Q: What does PBEsol give for Cr3GaC in Cmcm (remark: without LO-TO splitting)?
A: The highest Γ-point phonon frequency is 744 cm-1.

Q: What does PET-OMat-S (machine-learned potential) give for LaScGa2 intermetallic in Fm-3m, No. 225?
A: The formation energy per atom is -0.54 eV per atom.

Task: estimate the r²SCAN+SOC result for a neutral Al vacancy defect (Vac_Al) (site 2 of 10) in AgAl5 intermetallic in P3m1, No. 156 (48-atom cell).
Answer: DOS near EF (about ±0.4 eV) 0.347 states/eV per atom

Q: What does HSE06 give for a film, in (110) orientation, of YSc2Ni3 intermetallic (about 9 Å thick, with Hf for the outermost Sc)?
A: The DOS near EF (about ±0.2 eV) is 0.559 states/eV per atom.

Task: estimate the PBEsol result for the (100) surface of rubidium strontium antimonide RbSrSb in P4/nmm, No. 129 (14.0 Å film).
Answer: electron affinity 2.45 eV

Task: estimate the PBEsol result for a Hf atom occupying a Ta lattice site (Hf_Ta) (site 1 of 2) in ordered TaW0.5Mo0.5C2 in P3m1, No. 156 (1 in 8).
Answer: substitution energy E_sub 0.61 eV

Task: estimate the HISS result for the (100) surface of neptunium palladium germanide NpPd2Ge2 in I4/mmm, No. 139 (4.1 Å film).
Answer: DOS near EF (about ±0.2 eV) 0.528 states/eV per atom and spin polarization near the Fermi level 7.89 %

Task: estimate the MS1 result for a neutral Ge vacancy in ZrWGe in Pnma (24-atom cell, from the pure elements) (remark: doubtful: it includes the strain energy of another functional's geometry).
Answer: ΔEf 3.75 eV

Q: What does PET-OMAD-S+D3(BJ) (machine-learned potential) give for a neutral Tl vacancy defect (Vac_Tl) (site 2 of 2) in rubidium thallium bromide RbTlBr3 in R-3, No. 148 (40-atom cell, from the pure elements)?
A: The ΔEf is 1.30 eV.

Q: What does PET-OMat-S+D3(BJ) (machine-learned potential) give for the (001) surface of cesium palladium hydride Cs2PdH2 in Pnnm, No. 58 (13.6 Å film)?
A: The surface energy γ is 0.25 J m-2.

Q: What does PBEsol give for Ca5Ir3S12 in P-62m?
A: The C33 is 151.9 GPa, the C44 is 29.69 GPa, the ω_max(Γ) of the simulation cell is 345.7 cm-1, the Poisson's ratio (Hill) is 0.352, the longitudinal sound velocity vl (polycrystalline) is 4.329 km s⁻¹ and the vt (polycrystal) is 2.071 km s⁻¹.

Task: estimate the r2SCAN result for the lead magnesium fluoride Pb2MgF6 in Fmmm, No. 69.
Answer: cell volume per atom 13.4 Å^3/atom

Q: What does TM give for BCU in Cmcm, No. 63?
A: The DOS near EF (about ±0.2 eV) is 1.151 states/eV per atom.

Task: estimate the r2SCAN result for Hf substituting for Pu in PuRu3C in Pm-3m (14.3% Hf).
Answer: DOS near EF (about ±0.4 eV) 0.585 states/eV per atom, spin polarization near the Fermi level 35.62 %, net magnetic moment of the simulation cell (spin only) 24.16 μ_B and highest spin moment of any atom 4.377 μ_B

Q: What does v2-sregTM give for a Pd atom occupying an Au lattice site (Pd_Au) (site 3 of 3) in La2Au4CuGa3 intermetallic in P-4m2, No. 115 (12.5% Pd)?
A: The DOS near EF (about ±0.4 eV) is 0.603 states/eV per atom.

Task: estimate the SOGGA result for the (010) surface of sodium manganese oxide NaMn3O6 in C2/m, No. 12 (12.6 Å film).
Answer: magnetic moment 0.93 μB per atom

Q: What does PET-OMat-S (machine-learned potential) give for Ti substituting for W in D019 WCo3 in P63/mmc (1 in 6)?
A: The substitution energy E_sub is -0.90 eV.

Task: estimate the HSE12s result for the (001) surface of Ta5NbMo6 intermetallic in Immm, No. 71 (20.3 Å film).
Answer: DOS near EF (about ±0.2 eV) 0.627 states/eV per atom

Task: estimate the HSE03+SOC result for the (101) surface of Mg3Au2In in P4/mmm (6.3 Å film).
Answer: WF 3.92 eV

Task: estimate the PBEsol result for ordered In0.4Al0.6P0.6As0.4(010) surface in Cm, No. 8 (6.1 Å film).
Answer: valence band maximum below the vacuum level 5.40 eV

Q: What does HSE06 give for a neutral Zn-on-Pt antisite defect (Zn_Pt) in PtAu2Zn intermetallic in P4/mmm, No. 123 (32-atom cell)?
A: The DOS near EF (about ±0.4 eV) is 0.186 states/eV per atom.

Q: What does HSE06 give for the (010) surface of yttrium oxide YO2 in C2/m, No. 12 (9.3 Å film)?
A: The valence band maximum below the vacuum level is 4.84 eV.

Q: What does PBEsol give for Au3In intermetallic in Fmmm, No. 69?
A: The cell volume per atom is 17.9 Å^3/atom.
Experimentally, Au3In (Pmmn) has a volume of 17.98 Å³/atom (diffraction).

Q: What does HSE06 give for the (0001) surface of Mg4Pt3 in R-3m (7.1 Å film) (remark: doubtful: it includes the strain energy of another functional's geometry)?
A: The surface energy γ is 0.92 J m-2.